* GaSc₅N₆ (#187): DFT (PBEsol) bulk modulus 171 GPa
* TiWO5 (Pmc21): PET-OMat-S (machine-learned potential) (remark: without LO-TO splitting) highest zone-center phonon frequency 998 cm⁻¹
* CaTl₂Si₂ (#99): PET-OMat-S (machine-learned potential) volume 30 Å³ per atom
* CrN (chromium nitride) (#139): DFT (r2SCAN) volume 9 Å³ per atom [measured: CrN (Fm-3m): volume 8.92 Å³/atom (diffraction)]
* Bi₂FeAlO₆ (#146), (112̄0) in-plane biaxial strain of +2.4%, no out-of-plane cell relaxation: DFT (PBE) net magnetic moment 0.5 μB per atom
* ScBN₂ (#146): r2SCAN+D3(BJ) volume 12 Å³ per atom
* Ga₅AlN₅P (#156), +1.5% equibiaxial strain in (0001): PBE+D3 volume 13 Å³ per atom
* BN (P-6m2): GFN1-xTB (tight binding) volume 9 Å³ per atom [measured: BN (F-43m): volume 5.91 Å³/atom (diffraction)]
* PbZnTe2, sheet, -0.5% biaxial strain in its plane: DFT (PBE) lowest optical phonon at the zone centre (negative if imaginary) 18.77 cm⁻¹
* Ti₃Nb₃Al₂C₄ (#164), +3% equibiaxial strain in (101̄0): DFT (PBE) density of states within about 0.4 eV of the Fermi level 0.341 states/eV per atom, energy relative to the unstrained cell 25.75 meV/atom, mean in-plane stress, positive in tension 10.36 GPa
* In2Ga2AlAs5 (Cm), +1% uniaxial strain along [001]: HSE06@PBE calculated band gap 0.8 eV
* Ni₂TlS₂ (#139): DFT (PBE) formation energy -0.3 eV per atom
* Ca₄Sc₂Mn₂O₁₁ (#123): DFT (r2SCAN) (remark: not the ground state) largest spin moment on one atom 2.382 μB
* Ba₃MgP₂O (#123): SevenNet-l3i5 (machine-learned potential) bulk modulus 34 GPa
* SnGeSi₁₄ (#111): PET-OMAD-S (machine-learned potential) bulk modulus 82 GPa
* Mn₂Co₃Pt₃ (#25): DFT (PBEsol) density of states within about 0.2 eV of the Fermi level 1.469 states/eV per atom, spin polarisation near the Fermi level 17.15 %, largest spin moment on one atom 2.936 μB
* In₂GaAlO₆ (#187), +4.5% shear deformation between [0001] and [112̄0]: DFT (PBE) energy relative to the unstrained cell 7.140 meV/atom, shear stress 4.366 GPa
* GaAlSe3 (C2/m), at 0.5 GPa: HSE06@PBE calculated smallest direct gap 0.958 eV
* B₂NAs (#187): PET-OMat-S (machine-learned potential) (remark: doubtful: it includes the strain energy of another functional's geometry) formation energy 0.7 eV per atom
* Zn2Ge (Fm-3m): DFT (PBEsol) density of states within about 0.2 eV of the Fermi level 0.211 states/eV per atom, mean Fermi velocity 10.32 10⁵ m/s, shear modulus (Hill average) 15.03 GPa, Young's modulus (Hill average) 42.17 GPa, elastic constant C11 85.08 GPa, elastic constant C12 65.47 GPa
* Al₂BN₃ (#156), at 2 GPa: DFT (r2SCAN) volume 9 Å³ per atom
* Sb₂Ga₂PAs₃ (#6): DFT (PBEsol) formation energy -0.1 eV per atom
* Hf₄Pt₇Ge₆ (#229): PET-OMat-S (machine-learned potential) lowest optical phonon at the zone centre (negative if imaginary) -72.63 cm⁻¹
* Be₃CdO₄ (#6): DFT (LDA) calculated band gap 1.9 eV
* Mg₂CdPb (#216): DFT (r2SCAN) (remark: doubtful) mean Fermi velocity 9.116 10⁵ m/s
* Li2Al2SiGe3O12 (P1): DFT (PBE) mean electron effective mass 0.44 electron masses
* CaCu2O2 (I41/amd), +1.6% uniaxial strain along [110]: DFT (PBE) volume 14 Å³ per atom
* InBN₂ (#187), lattice parameters set to GaBN₂ values: rev-vdW-DF2 density of states within about 0.2 eV of the Fermi level 0.171 states/eV per atom, mean Fermi velocity 3.466 10⁵ m/s
* vacancy-ordered double perovskite Rb2SnBr6 (Fm-3m): DFT (PBEsol) formation energy -1.4 eV per atom
* TiCu₃O₄ (#10), at 3 GPa: DFT (PBEsol) net magnetic moment 0.1 μB per atom
* LiBiGe₂O₆ (#123), at 9 GPa: DFT (PBE) lattice constant a 3.715 Å, lattice constant c 7.557 Å, density 7.278 g/cm³, mean distance to the nearest neighbour 2.004 Å, shortest distance from Ge to its first shell of neighbours 1.790 Å, longest distance from Ge to its first shell of neighbours 1.988 Å
* GaAlO₃ (#8), (001) in-plane biaxial strain of +1.6%, no out-of-plane cell relaxation: DFT (PBE) mean distance to the nearest neighbour 1.857 Å, shortest distance from Ga to its first shell of neighbours 1.849 Å, longest distance from Ga to its first shell of neighbours 2.141 Å